When L10 CoPt is calculated with PBE, the net moment is 1.1 μB per atom. When CoPt (P4/mmm) is measured, the net moment is 1.2 μB/atom. When NaCuBe2As2 (P4/nmm) is calculated with HSEsol, the energy of formation is -0.3 eV per atom. We ran r2SCAN on MgP4 (P2_1/c) and found that its density is 2.49 g/cm³, its energy above competing phases is -111 meV/atom and its cohesive energy is 3.45 eV/atom. As measured, it has a density of 2.56 g/cm³ (CdP4 type, powder, directly measured density). We ran r2SCAN on EuPtGaSn (Cmc2_1) and found that its volume is 22 Å³ per atom. When WMoO3N (Pc) is calculated with r2SCAN, the volume is 11 Å³ per atom. When ZnWO4 (Cmcm) is calculated with PBE, the density is 6.20 g/cm³ and the cohesive energy is 5.57 eV/atom. In the lab, ZnWO4 (P2/c) shows a density of 7.87 g/cm³. When Hf5Ir3B (P6_3/mcm) is calculated with r2SCAN, the energy of formation is -0.8 eV per atom. When IrP (P63/mmc) (no spin) is calculated with PBE, the shear modulus is 80 GPa and the Young's modulus is 213 GPa.